Computed values

| Formula | Space group | Case | experiment | Functional | Remark | Result |
|---|---|---|---|---|---|---|
| Y5Ge3 | P6_3/mcm, #193 | aluminum substituting for germanium, on 1 of 12 sublattice sites | - | DFT-r2SCAN | - | lattice parameter a 8.514 angstrom; unit cell dimension c 6.468 angstrom; average distance from the impurity site to the 11 nearest atoms 3.243 angstrom; relative change in volume per atom 0.837 % |
| Fe2NiTe2 | - | Ga substituting for Fe in a sheet, 1 in 8 | - | DFT-PBEsol | - | lattice parameter a 4.598 angstrom; b-axis lattice constant 5.975 angstrom; distance between the outermost atomic planes 3.810 angstrom; mean dopant–nearest-neighbour distance 2.363 angstrom; areal strain based on area per atom 1.698 % |
| B6C | R-3m, #166 | gallium substituting for carbon, doped with 25% gallium | - | DFT-r2SCAN | - | lattice parameter a 5.582 angstrom; unit cell dimension c 12.29 angstrom; average distance from the impurity site to the 3 nearest atoms 2.069 angstrom; relative change in volume per atom 2.042 % |
| In3Ga2P2Sb3 | R3m, #160 | - | - | DFT-r2SCAN | - | lattice parameter a 4.332 angstrom; unit cell dimension c 53.40 angstrom; ρ 5.231 g cm⁻³; average nearest-neighbor distance 2.613 angstrom; shortest interatomic distance d_min 2.544 angstrom |
| VW2TaS8 | P3m1 | - | - | rVV10 | - | lattice parameter a 3.253 angstrom; unit cell dimension c 24.62 angstrom |
| PdAgZnIn | F-43m, #216 | - | - | DFT-r2SCAN | - | lattice parameter a 6.435 angstrom; ρ 9.835 g cm⁻³; average nearest-neighbor distance 2.786 angstrom; shortest interatomic distance d_min 2.786 angstrom |
| arsenic(II) sulfide | C2/m, #12 | antimony substituting for sulfur, on 1 of 24 sublattice sites | - | rVV10 | - | lattice parameter a 13.02 angstrom; b-axis lattice constant 3.470 angstrom; unit cell dimension c 4.335 angstrom; average distance from the impurity site to the 2 nearest atoms 2.676 angstrom; relative change in volume per atom 0.682 % |
| copper zinc tin selenide | Fmm2, #42 | - | Cu2ZnSnSe4 (tetragonal, I-4): density = 5.689 g/cm³ | DFT-r2SCAN | - | lattice parameter a 8.051 angstrom; b-axis lattice constant 8.053 angstrom; unit cell dimension c 11.42 angstrom; ρ 5.628 g cm⁻³; average nearest-neighbor distance 2.439 angstrom; avg. distance from Sn to its 4 NNs 2.586 angstrom |
| SrRuNiSi2 | I-4m2 | Cu substituting for Ni, 1 in 5 | - | DFT-r2SCAN | - | lattice parameter a 4.014 angstrom; unit cell dimension c 10.88 angstrom; average distance from the impurity site to the 4 nearest atoms 2.413 angstrom; relative change in volume per atom 0.263 % |
| InAuCuBi | P3m1, #156 | - | - | DFT-r2SCAN | - | lattice parameter a 4.356 angstrom; unit cell dimension c 5.322 angstrom |
| LaOs2Ga2C | P4/mmm, #123 | - | - | DFT-r2SCAN | - | lattice parameter a 4.141 angstrom; unit cell dimension c 5.657 angstrom; ρ 11.48 g cm⁻³; average nearest-neighbor distance 2.347 angstrom; avg. distance from Ga to its 5 NNs 2.582 angstrom |
| In3Al2P5 | Cm, #8 | - | - | DFT-PBEsol | - | lattice parameter a 6.990 angstrom; b-axis lattice constant 4.047 angstrom; unit cell dimension c 16.65 angstrom; ρ 3.940 g cm⁻³; average nearest-neighbor distance 2.431 angstrom; avg. distance from Al to its 4 NNs 2.414 angstrom |
| YbFe2Ge2 | I4/mmm | - | a = 3.936, c = 10.455 Å (powder XRD) | DFT-PBEsol | - | lattice parameter a 3.857 angstrom; unit cell dimension c 10.37 angstrom; ρ 9.255 g cm⁻³; average nearest-neighbor distance 2.468 angstrom; shortest interatomic distance d_min 2.331 angstrom |
| Li2CdSiS3Te | Cm, #8 | - | - | DFT-PBEsol | - | lattice parameter a 8.066 angstrom; b-axis lattice constant 7.829 angstrom; unit cell dimension c 6.810 angstrom; ρ 3.535 g cm⁻³; average nearest-neighbor distance 2.300 angstrom; avg. distance from S to its 4 NNs 2.386 angstrom |
| Pt4S3Se4Te | P1 | - | - | r2SCAN+D3(BJ) | - | lattice parameter a 3.694 angstrom; b-axis lattice constant 6.393 angstrom; unit cell dimension c 11.19 angstrom |
| Ti3Hf2C2N3 | R-3m, #166 | tungsten substituting for hafnium, on 1 of 8 sublattice sites | - | DFT-r2SCAN | - | lattice parameter a 3.107 angstrom; unit cell dimension c 37.92 angstrom; average distance from the impurity site to the 6 nearest atoms 2.210 angstrom; relative change in volume per atom -0.916 % |
| CaHf4S8 | R-3m, #166 | molybdenum substituting for hafnium (site 1 of 2), on 1 of 8 sublattice sites | - | DFT-PBEsol | - | lattice parameter a 7.052 angstrom; unit cell dimension c 19.82 angstrom; average distance from the impurity site to the 6 nearest atoms 2.465 angstrom; relative change in volume per atom -1.905 % |
| GeBiSbTe4 | P2 | - | - | DFT-r2SCAN | - | lattice parameter a 7.382 angstrom; b-axis lattice constant 9.228 angstrom; unit cell dimension c 7.400 angstrom |
| Nb4AlC3 MAX phase | - | cadmium substituting for niobium (3-fold site), doped with 12.5% cadmium | - | DFT-r2SCAN | - | lattice parameter a 3.158 angstrom; unit cell dimension c 24.66 angstrom; average distance from the impurity site to the 3 nearest atoms 2.533 angstrom; relative change in volume per atom 2.613 % |
| Li2CaHfF8 | I-4 | O substituting for F (next to 1 Hf and 1 Li), 1 in 32 | - | DFT-HSE06 | - | lattice parameter a 5.125 angstrom; unit cell dimension c 10.54 angstrom; average distance from the impurity site to the 2 nearest atoms 2.027 angstrom; relative change in volume per atom 0.349 % |
| CaIr2SiGe | P4/nmm, #129 | - | - | DFT-r2SCAN | - | lattice parameter a 4.171 angstrom; unit cell dimension c 9.918 angstrom; ρ 10.11 g cm⁻³; average nearest-neighbor distance 2.562 angstrom; shortest interatomic distance d_min 2.371 angstrom |
| beta-Ti3Au | - | - | a = 5.096 Å (A15, X-ray diffraction) | DFT-PBEsol | - | lattice parameter a 5.038 angstrom |
| Ti2NbCo | Cmmm, #65 | - | - | DFT-PBEsol | - | lattice parameter a 4.242 angstrom; b-axis lattice constant 4.250 angstrom; unit cell dimension c 6.549 angstrom; ρ 6.964 g cm⁻³; average nearest-neighbor distance 2.623 angstrom; avg. distance from Co to its 8 NNs 2.565 angstrom |
| Ga3Al2P5 | C2, #5 | - | - | DFT-r2SCAN | - | lattice parameter a 12.21 angstrom; b-axis lattice constant 5.463 angstrom; unit cell dimension c 8.637 angstrom |
| HfSn3SSe7 | P3m1, #156 | tellurium substituting for selenium (site 4 of 7), on 1 of 21 sublattice sites | - | r2SCAN+D3(BJ) | - | lattice parameter a 3.796 angstrom; unit cell dimension c 24.88 angstrom; average distance from the impurity site to the 3 nearest atoms 2.878 angstrom; relative change in volume per atom 1.144 % |
| rock salt baria | - | hafnium substituting for barium, on 1 of 16 sublattice sites | - | DFT-PBEsol | - | lattice parameter a 5.404 angstrom; average distance from the impurity site to the 6 nearest atoms 2.160 angstrom; relative change in volume per atom -4.614 % |
| MgSn3Zn2O6 | Cm | - | - | r2SCAN+D3(BJ) | - | lattice parameter a 13.99 angstrom; b-axis lattice constant 5.363 angstrom; unit cell dimension c 5.207 angstrom |
| Mo4GaGeC2 | P-6m2, #187 | zinc substituting for germanium, on 1 of 4 sublattice sites | - | DFT-r2SCAN | - | lattice parameter a 3.090 angstrom; unit cell dimension c 12.81 angstrom; average distance from the impurity site to the 6 nearest atoms 2.740 angstrom; relative change in volume per atom -0.300 % |
| Mg2Mo3O8 | P63mc | Cd substituting for Mo, 1 in 6 | - | DFT-r2SCAN | doubtful: this method may have relaxed the cell to another structure than the given one | lattice parameter a 5.947 angstrom; unit cell dimension c 10.06 angstrom; average distance from the impurity site to the 6 nearest atoms 2.218 angstrom; relative change in volume per atom 2.361 % |
| Ba3ScBi2O9 | P-3m1, #164 | indium substituting for bismuth, on 1 of 4 sublattice sites | - | DFT-r2SCAN | - | lattice parameter a 5.954 angstrom; unit cell dimension c 7.319 angstrom; average distance from the impurity site to the 6 nearest atoms 2.152 angstrom; relative change in volume per atom -2.671 % |
| Sn7Si9 | Cm, #8 | - | - | DFT-PBEsol | - | lattice parameter a 7.239 angstrom; b-axis lattice constant 4.181 angstrom; unit cell dimension c 27.55 angstrom |
| ZrBrCl | - | sheet | - | DFT-HSE06 | - | lattice parameter a 3.462 angstrom; distance between the outermost atomic planes 3.517 angstrom |